Computed values

At the DFT-LDA level, In<sub>6</sub>GaSb<sub>7</sub> [R3, #146] shows an average volume per atom of 33.1 Å^3/atom.

At the PET-MAD-S 1.6 (machine-learned potential) level, Ti2TaRu3 [Cmmm] shows an average volume per atom of 15.0 Å^3/atom.

According to r²SCAN, Li<sub>2</sub>ZnBr<sub>2</sub>I<sub>2</sub> [P1, #1] (ε_[010] = +2%, uniaxial) has an average volume per atom of 31.4 Å^3/atom.

According to GGA-PBEsol, SrZnIn<sub>3</sub> [I4mm, #107] has an average volume per atom of 25.2 Å^3/atom.

According to r²SCAN, Pb<sub>2</sub>SnTiO<sub>6</sub> [R3m, #160] has an average volume per atom of 13.1 Å^3/atom.

At the GGA-PBEsol level, MgAg<sub>2</sub>MnO<sub>4</sub> [P2/m, #10] (-1.5% equibiaxial strain in (001)) shows an average volume per atom of 11.4 Å^3/atom.

At the SevenNet-0 (machine-learned potential) level, ScTiRu<sub>6</sub>B [P4/nmm, #129] shows an average volume per atom of 14.2 Å^3/atom.

According to rev-vdW-DF2, CuIn2AlO5 [P3m1] has an average volume per atom of 12.2 Å^3/atom.

At the PET-OMat-S (machine-learned potential) level, Gd<sub>4</sub>SnPTe<sub>2</sub> [Imma, #74] (C2/m-ordered, unlike-pair fraction 62%) shows an average volume per atom of 29.1 Å^3/atom.

According to BEEF-vdW, Y<sub>4</sub>Au<sub>3</sub>Sb [I4/mmm, #139] has an average volume per atom of 24.6 Å^3/atom.

According to r²SCAN, PdNi<sub>2</sub>Sn [P4/mmm, #123] has an average volume per atom of 13.8 Å^3/atom.

Experimentally, C20H16Br2 (P-1) at ambient pressure has a volume of 10.60 Å³/atom (133 K, diffraction). At the HSE06+D3 level, C<sub>20</sub>H<sub>16</sub>Br<sub>2</sub> [P-1, #2] (at p = 3 GPa) shows an average volume per atom of 9.0 Å^3/atom.

At the PET-OMat-S (machine-learned potential) level, CoPt<sub>2</sub>Cu<sub>2</sub> [P-3m1, #164] (ε_[0001] = -1.2%, uniaxial) shows an average volume per atom of 13.4 Å^3/atom.

At the rev-vdW-DF2 level, V2Pt3Zn [P4/mmm] shows an average volume per atom of 14.2 Å^3/atom.

In the lab, unstrained C5H6N2O5 (P-1) shows a volume of 9.51 Å³/atom (298 K, diffraction). At the r2SCAN+rVV10 level, C<sub>5</sub>H<sub>6</sub>N<sub>2</sub>O<sub>5</sub> [P-1, #2] (-2.4% equibiaxial strain in (001)) shows an average volume per atom of 8.5 Å^3/atom.

At the GGA-PBEsol level, ZrTaGaC [P-3m1, #164] (P-3m1-ordered, unlike-pair fraction 0%) shows an average volume per atom of 15.2 Å^3/atom.

According to HSE03, Sr<sub>3</sub>ScPt<sub>4</sub> [P4/mmm, #123] has an average volume per atom of 22.8 Å^3/atom.

At the r²SCAN level, SrCa<sub>4</sub>Ag<sub>5</sub> [P4/mmm, #123] (+0.5% equibiaxial strain in (001)) shows an average volume per atom of 26.1 Å^3/atom.

At the GGA-PBEsol level, Ga<sub>4</sub>STe<sub>5</sub> [C2/m, #12] shows an average volume per atom of 24.5 Å^3/atom.

According to GGA-PBEsol, PbSn<sub>4</sub>HgSe<sub>6</sub> [P2/m, #10] (+3% equibiaxial strain in (010)) has an average volume per atom of 26.9 Å^3/atom.

According to HSE, Ca5Ga4Pb [P4/mmm] has an average volume per atom of 25.9 Å^3/atom.

At the GGA-PBEsol level, NbTi<sub>6</sub>Mo [P4/mmm, #123] shows an average volume per atom of 16.3 Å^3/atom.

As measured, CaAuP (P63/mmc) has a volume of 20.47 Å³/atom (diffraction). At the PET-OMat-S (machine-learned potential) level, CaAuP [P-6m2, #187] shows an average volume per atom of 21.2 Å^3/atom.

As measured, Ti3Sb (Pm-3n) has a volume of 17.76 Å³/atom (diffraction). At the LAK level, Ti<sub>3</sub>Sb [Pm-3n, #223] shows an average volume per atom of 18.2 Å^3/atom.

At the GGA-PBEsol level, In<sub>3</sub>NAsSb [Cm, #8] (Cm-ordered, unlike-pair fraction 67%) shows an average volume per atom of 24.9 Å^3/atom.

At the GGA-PBEsol level, Pb<sub>2</sub>Cd<sub>3</sub>S<sub>4</sub>Se [R3m, #160] shows an average volume per atom of 28.9 Å^3/atom.

Measurements on unstrained C4H5BrClN3 (P-1) find a volume of 11.97 Å³/atom (158 K, diffraction). At the rVV10 level, C<sub>4</sub>H<sub>5</sub>BrClN<sub>3</sub> [P-1, #2] (+3% equibiaxial strain in (001)) shows an average volume per atom of 12.2 Å^3/atom.

According to GGA-PBEsol, Y2TiCu6 [P6/mmm] has an average volume per atom of 15.8 Å^3/atom.

At the HSE level, Ti<sub>2</sub>Mo<sub>8</sub>AlNi [P-1, #2] shows an average volume per atom of 15.1 Å^3/atom.

According to r²SCAN, Cs2PbCl2At2 [I4/mmm] has an average volume per atom of 45.6 Å^3/atom.

According to r2SCAN+D3(BJ), KOsOCl<sub>4</sub> [C2/m, #12] has an average volume per atom of 22.0 Å^3/atom.

According to DFT-LDA, Y<sub>3</sub>CoZn<sub>2</sub> [P4/mmm, #123] (at p = 3 GPa) has an average volume per atom of 19.0 Å^3/atom.